Simulation summary

SevenNet-0 (machine-learned potential) run on TiPdGe (F-43m) finished: average volume per atom = 17.7 Å³/atom; vs experiment: TiPdGe (P-62m): volume 15.52 Å³/atom (293 K, diffraction)
r²SCAN run on In₁₂Mn (Im-3), P = 3 GPa finished: average volume per atom = 23.6 Å³/atom
r²SCAN run on HfTiAu2 (C2/m) finished: average volume per atom = 18.1 Å³/atom
PBEsol run on InCu₃Au₄ (I4/mmm) finished: average volume per atom = 15.4 Å³/atom
MACE-MPA-0 (machine-learned potential) run on SnSc₂PtO₆ (R3) finished: average volume per atom = 12.7 Å³/atom
SG4 run on SnPt₈ (I4/mmm) finished: average volume per atom = 15.4 Å³/atom
HSE06 run on Ta₂Ca₃O₃S₄ (P6₃) finished: average volume per atom = 18.7 Å³/atom
mBEEF run on WN (P6₃/mmc) finished: average volume per atom = 9.9 Å³/atom; vs experiment: WN (P-6m2): volume 10.23 Å³/atom (diffraction)
MACE-MPA-0 (machine-learned potential) run on CrHfCN (P21/c) finished: average volume per atom = 10.2 Å³/atom
HSE06+D3 run on Bi₅SbS₄Te₅ (P3m1), +2% isotropic strain within the (0001) plane finished: average volume per atom = 31.0 Å³/atom
r²SCAN run on SrBa4Se4S (Immm) finished: average volume per atom = 34.9 Å³/atom
r²SCAN run on Ni₁₂Rh₃Ir (Imm2) finished: average volume per atom = 12.8 Å³/atom
PET-MAD-S 1.6 (machine-learned potential) run on ZnPd₂Ag (P4/mmm), Cmmm starting structure finished: average volume per atom = 15.2 Å³/atom
MACE-MPA-0 (machine-learned potential) run on Al₄Cu₃Ir (Cmmm) finished: average volume per atom = 13.3 Å³/atom
PET-OMat-S (machine-learned potential) run on MgCuSb2 (P4/nmm) finished: average volume per atom = 21.9 Å³/atom
LDA run on GeBr₄ (I-42m) finished: average volume per atom = 30.9 Å³/atom; vs experiment: GeBr4 (P21/c): volume 34.68 Å³/atom (93 K, diffraction)